Computed values

KO3Br [R3m] / GGA-PBE / lattice constant a: 6.049 Å / lattice constant c: 8.788 Å / density: 2.988 g/cm³ / mean distance to the nearest neighbour: 1.930 Å / shortest distance between two atoms: 1.691 Å [expt.: a = 6.01, c = 8.162 Å (295 K, powder X-ray diffraction), density = 3.27 g/cm³ (hexagonal, 298 K)]
Ge3 Si7 [No. 8], Sb<sub>Ge</sub> (site 2 of 2), 1 in every 9 substituted / GGA-PBE / lattice constant a: 6.845 Å / lattice constant b: 19.61 Å / lattice constant c: 3.939 Å / mean distance from the doped site to its 4 nearest neighbours: 2.606 Å / change in volume per atom: 1.256 %
HgI2-type zinc dichloride, isolated sheet, 2L / PBE+D3 / ionization potential: 7.67 eV
RhIrO4 [Cmmm], (010) surface, 6.4 Å film / PW91 / density of states within about 0.2 eV of the Fermi level: 0.673 states/eV per atom